With rigid-ion Morse (force field), we obtain for GeSi3O8 in P3, No. 143 a volume of 18 Å³/atom.
With PET-OMAD-S (machine-learned potential), we obtain for NiPtSi2 in Pmn2_1, No. 31 (uniaxially strained by +2.25% along [010]) a volume of 14 Å³/atom.
With PET-OMAD-S (machine-learned potential), we obtain for CuZrSiAs in P4/nmm, No. 129 a volume of 16 Å³/atom.
Calculations on Mo2WSi6 in C222, No. 21 ((010) in-plane biaxial strain of -0.5%) with PET-OMat-S (machine-learned potential) yield a volume of 13 Å³/atom.
With rigid-ion Morse (force field), we obtain for Ni2GeO4 in Fd-3m, No. 227 a volume of 10 Å³/atom.
Calculations on SnSiC2 in R3m with PET-OMAD-S (machine-learned potential) yield a volume of 13 Å³/atom.
Calculations on InGa2AlO6 in R3 (R3 order with 54% unlike pairs) with PBEsol yield a volume of 10 Å³/atom.
With PBEsol, we obtain for fluorite-type CoSi2 in Fm-3m a volume of 12 Å³/atom. Measurements on CoSi2 (Fm-3m) find a volume of 12.87 Å³/atom (diffraction).
With PBE, we obtain for Al2BiLaO6 in R32, No. 155 a volume of 11 Å³/atom.
Calculations on PbCdSeTe in R3m with r2SCAN yield a volume of 29 Å³/atom.
With PET-OMat-S (machine-learned potential), we obtain for AlSb in F-43m (at 3 GPa) a volume of 29 Å³/atom. Measurements on AlSb (F-43m) at ambient pressure find a volume of 28.86 Å³/atom (diffraction).
With MACE-MPA-0 (machine-learned potential), we obtain for B2 ZnCu a volume of 13 Å³/atom. Experimentally, it has a volume of 12.77 Å³/atom (diffraction).
With LDA, we obtain for Ga3AlO6 in R3, No. 146 a volume of 9 Å³/atom.
With PET-OMAD-S (machine-learned potential), we obtain for ZrSi3C3Sn in P3m1 a volume of 14 Å³/atom.
With PBE+D3(BJ)+SOC, we obtain for Au7Ag in Pmmm (+0.75% uniaxial strain along [001]) a volume of 17 Å³/atom.
Calculations on AlGa3N2As2 in Cmm2, No. 35 with PBEsol yield a volume of 16 Å³/atom.
With r2SCAN, we obtain for Co2LaB2 in I4/mmm, No. 139 ((001) in-plane biaxial strain of +0.8%) a volume of 13 Å³/atom.
Calculations on Sr2GeMnO6 in P-3m1, No. 164 with PBEsol (remark: not the ground state) yield a volume of 12 Å³/atom.
With rev-vdW-DF2, we obtain for WMoTe4 in P-6m2 (-0.5% biaxial strain in the (0001) plane) a volume of 25 Å³/atom.
With PBE+U, we obtain for CoTl2NaF6 in P-1, No. 2 a volume of 16 Å³/atom.
Calculations on PtCo3Si4 in R3, No. 146 with PBEsol yield a volume of 11 Å³/atom.
Calculations on VTa2CN2 in P3m1, No. 156 with PBEsol yield a volume of 10 Å³/atom.
Calculations on hexagonal La2O3 (under 6 GPa) with PBEsol yield a volume of 15 Å³/atom. Experiment gives La2O3 (Ia-3) at ambient pressure a volume of 18.62 Å³/atom (diffraction).
With r2SCAN, we obtain for TaVWN3 in Amm2 (at 6 GPa) a volume of 10 Å³/atom.
Calculations on Al4Co2RhRu in Pmm2, No. 25 (uniaxially strained by +1% along [001]) with MACE-MPA-0 (machine-learned potential) yield a volume of 13 Å³/atom.
Calculations on NiAs-type TiS (uniaxially strained by -1.6% along [0001]) with PBEsol yield a volume of 14 Å³/atom. Experimentally, unstrained TiS (P63/mmc) has a volume of 15.18 Å³/atom (diffraction).
With PBE+D3(BJ), we obtain for VWS2Se2 in P3m1, No. 156 ((0001) in-plane biaxial strain of +1%) a volume of 19 Å³/atom.
Calculations on In2GaAlN4 in P3m1 (P3m1 order with 10% unlike pairs) with PBEsol yield a volume of 13 Å³/atom.
With PET-OMat-S (machine-learned potential), we obtain for SiO2 in P6_222, No. 180 (uniaxially strained by +0.75% along [1-100]) a volume of 14 Å³/atom. In experiments on unstrained SiO2 (P6222), the volume is 13.23 Å³/atom (diffraction).
Calculations on AlInCu2Se4 in I-4, No. 82 with PBE+D3 yield a volume of 23 Å³/atom.
With vdW-DF-C09, we obtain for KCsTeCl6 in F-43m, No. 216 ((111) in-plane biaxial strain of +3%) a volume of 29 Å³/atom.
With PBEsol, we obtain for ZnO in F-43m a volume of 12 Å³/atom. In the lab, ZnO (P63mc) shows a volume of 11.90 Å³/atom (293 K, diffraction).